{"formula": "RbK2TbV2O8", "sg": "P-3m1", "experiment": "volume 17.04 Å³/atom (diffraction)", "xc": "r²SCAN+rVV10", "volume [Å³ per atom]": 16.4}
{"formula": "rhombohedral Bi6WO12", "sg": "#148", "xc": "r²SCAN+rVV10", "density [g/cm³]": 9.37, "energy above competing phases [meV/atom]": 15, "cohesive energy [eV/atom]": 4.61}
{"formula": "orthorhombic ZnInON", "sg": "#29", "xc": "HSE06", "theoretical least direct gap [eV]": 1.37}
{"formula": "tetragonal Zn3BeTe4", "sg": "#121", "case": "temperature: 300", "xc": "r²SCAN+rVV10", "lattice thermal conductivity in its best direction at 300 K by the Boltzmann equation in r2SCAN [W/(m K)]": 16.30, "mean lattice thermal conductivity with one isotope of each element at 300 K by the Boltzmann equation in r2SCAN [W/(m K)]": 16.64, "share of the heat-carrying phonons' scattering that is by four-phonon collisions at 300 K by the Boltzmann equation in r2SCAN [%]": 14.0, "free path beyond which half of the heat is carried at 300 K by the Boltzmann equation in r2SCAN [nm]": 359.6, "lattice thermal conductivity along a at 300 K by the Boltzmann equation in r2SCAN [W/(m K)]": 16.30, "lattice thermal conductivity along b at 300 K by the Boltzmann equation in r2SCAN [W/(m K)]": 16.30}
{"formula": "ZnAl10O16", "sg": "R3m", "xc": "r²SCAN0", "volume [Å³ per atom]": 9.1}
{"formula": "trigonal MnCoGa(11-20) surface", "sg": "#164", "xc": "r2SCAN", "surface energy [J/m²]": 1.76}
{"formula": "V8Mo4Cr", "sg": "C2/m", "xc": "r2SCAN", "shear modulus [GPa]": 46, "Young's modulus [GPa]": 128}
{"formula": "tetragonal Sc4OsPt3(214) surface", "sg": "#123", "xc": "r2SCAN", "surface energy [J/m²]": 1.76}
{"formula": "orthorhombic magnesium thioaluminate (MgAl2S4)", "sg": "#66", "experiment": "MgAl2S4 (Pnma): optical gap 4.33 eV (at 13 K, by optical absorption, on a single crystal)", "xc": "r2SCAN", "theoretical band gap [eV]": 3.10}
{"formula": "cubic ScCu4Hg", "sg": "#216", "xc": "r2SCAN", "volume [Å³ per atom]": 14.2}
{"formula": "orthorhombic Sr2Ga(101) surface", "sg": "#62", "xc": "r²SCAN+rVV10", "surface energy [J/m²]": 0.64}
{"formula": "tetragonal Zn2GeSe4", "sg": "#121", "xc": "r²SCAN with independent particles and HSE06's gap", "spread of the onset of absorption between polarisations [eV]": 0.07, "electronic permittivity by independent particles": 6.51}
{"formula": "cubic Rh2TaGa(111) surface", "sg": "#225", "xc": "PBEsol", "work function [eV]": 5.04}
{"formula": "La2Ge2Se", "sg": "R-3m", "case": "(01-18) surface", "xc": "r²SCAN+D4", "work function [eV]": 3.23}
{"formula": "orthorhombic silicon monotelluride (SiTe)", "sg": "#36", "xc": "HSE06+D3", "formation energy [eV per atom]": -0.02}
{"formula": "orthorhombic ThWB4", "sg": "#65", "xc": "Eliashberg theory (on r²SCAN's linear response, with PBEsol's spin-orbit correction)", "Sommerfeld coefficient γ in r2SCAN, with any correction for spin-orbit coupling [mJ/(mol K²)]": 5.75, "superconducting temperature by anisotropic Eliashberg theory in r2SCAN, with any correction for spin-orbit coupling [K]": 0.0, "electron-phonon coupling λ": 0.32, "superconducting temperature by isotropic Eliashberg theory [K]": 0.0, "product of λ and the phonons' mean square energy in r2SCAN, with any correction for spin-orbit coupling [meV²]": 675, "logarithmic mean energy of the phonons that couple in r2SCAN, with any correction for spin-orbit coupling [meV]": 30.8}
{"formula": "hexagonal IrAl3(10-10) surface", "sg": "#194", "xc": "r2SCAN", "work function [eV]": 3.73}
{"formula": "monoclinic Mg2NbN3", "sg": "#14", "case": "temperature: 300, grain: 50", "xc": "HSE06", "lattice thermal conductivity in its best direction at 300 K by the Boltzmann equation in HSE06 [W/(m K)]": 7.88, "mean lattice thermal conductivity with one isotope of each element at 300 K by the Boltzmann equation in HSE06 [W/(m K)]": 7.33, "share of the heat-carrying phonons' scattering that is by four-phonon collisions at 300 K by the Boltzmann equation in HSE06 [%]": 6.3, "free path beyond which half of the heat is carried at 300 K by the Boltzmann equation in HSE06 [nm]": 50.5, "lattice thermal conductivity along a at 300 K by the Boltzmann equation in HSE06 [W/(m K)]": 6.54, "lattice thermal conductivity along b at 300 K by the Boltzmann equation in HSE06 [W/(m K)]": 7.88}
{"formula": "1T-palladium disulfide", "sg": "#164", "xc": "r2SCAN", "width of the hyperbolic range of photon energy [eV]": 0.00, "chroma C*": 3, "lightness L*": 84, "redness a*": -2, "yellowness b*": -3, "least plasma energy over polarisations [eV]": 2.83}
{"formula": "orthorhombic Ba2PrAlSe5", "sg": "#36", "case": "carriers: both", "xc": "HSE06", "remark": "without spin-orbit coupling", "electron mass in HSE06, in the lightest direction [mₑ]": 0.27, "electron mass in HSE06, in the heaviest direction [mₑ]": 1.40, "density-of-states mass of the electrons in HSE06 [mₑ]": 0.54, "assured density-of-states mass of the electrons in HSE06 [mₑ]": 0.54, "complexity factor of the electrons in HSE06": 1.3, "assured complexity factor of the electrons in HSE06": 1.3}
{"formula": "orthorhombic Dy2Pd2Ga", "sg": "#71", "xc": "r2SCAN", "volume [Å³ per atom]": 20.4}
{"formula": "cubic Laves phase NpIr2", "xc": "r2SCAN", "magnetic moment [μB per atom]": 1.19}
{"formula": "G-phase MnAl12", "xc": "r2SCAN", "volume [Å³ per atom]": 15.9}
{"formula": "Hg2CdS3", "sg": "Cc", "xc": "AMSET without the carriers' screening of phonons (r²SCAN's bands fitted to HSE06's, with spin-orbit coupling)", "share of polar phonons in the pure crystal's scattering of electrons at 600 K [%]": 95, "ratio of the best axis's peak power factor with electrons at 600 K by AMSET to the worst axis's at that doping": 1.0, "peak power factor with electrons at 600 K by AMSET along the best axis [μW/(cm K²)]": 3.2, "conductivity with 10¹⁹ electrons per cm³ at 600 K by AMSET [S/cm]": 200, "mobility with 10¹⁹ electrons per cm³ at 600 K by AMSET [cm²/(V s)]": 125}
{"formula": "trigonal dimolybdenum carbide (Mo2C)", "sg": "#162", "xc": "PBEsol", "phonon-limited resistivity at 300 K along the best direction [μΩ cm]": 40.07, "ratio of the highest to the lowest resistivity by direction": 1.08, "phonon-limited resistivity at 77 K by Ziman's formula [μΩ cm]": 5.27, "rise of the phonon-limited resistivity with temperature at 300 K [% per K]": 0.395, "Drude lifetime of the electrons at 300 K [fs]": 5.5, "plasma energy in PBEsol [eV]": 4.64}
{"formula": "tetragonal ordered BeTe0.75Se0.25", "sg": "#115", "xc": "r²SCAN+rVV10", "lattice thermal conductivity along a at 300 K by the Boltzmann equation in r2SCAN [W/(m K)]": 46.95, "lattice thermal conductivity along b at 300 K by the Boltzmann equation in r2SCAN [W/(m K)]": 46.95, "lattice thermal conductivity along c at 300 K by the Boltzmann equation in r2SCAN [W/(m K)]": 33.18, "free path beyond which half of the heat is carried at 300 K by the Boltzmann equation in r2SCAN [nm]": 125.4, "mean lattice thermal conductivity with one isotope of each element at 300 K by the Boltzmann equation in r2SCAN [W/(m K)]": 59.90, "share of the heat-carrying phonons' scattering that is by four-phonon collisions at 300 K by the Boltzmann equation in r2SCAN [%]": 6.7}
{"formula": "triclinic copper metavanadate (CuV2O6)", "sg": "#2", "xc": "HSE06", "remark": "relaxed again to a volume 8% larger than its try's, with a line 87% as strong at 895 cm⁻¹", "strongest infrared line in HSE06 [cm⁻¹]": 498}
{"formula": "monoclinic Cs2Mg2Te3", "sg": "#12", "xc": "HSE06", "theoretical least direct gap [eV]": 2.59}
{"formula": "orthorhombic Nd4AsTe3", "sg": "#65", "xc": "r²SCAN+rVV10", "volume [Å³ per atom]": 30.7}
{"formula": "VWNi6", "sg": "P4/mmm", "case": "(111) surface", "xc": "r2SCAN", "work function [eV]": 4.69}
{"formula": "tetragonal Ta2Ru", "sg": "#139", "xc": "PBEsol", "formation energy [eV per atom]": -0.28}
{"formula": "Zn2Te3O8", "sg": "C2/c", "experiment": "band gap 3.75 eV (single crystal, optical absorption)", "xc": "an optimally tuned hybrid with spin-orbit coupling", "theoretical band gap [eV]": 5.41}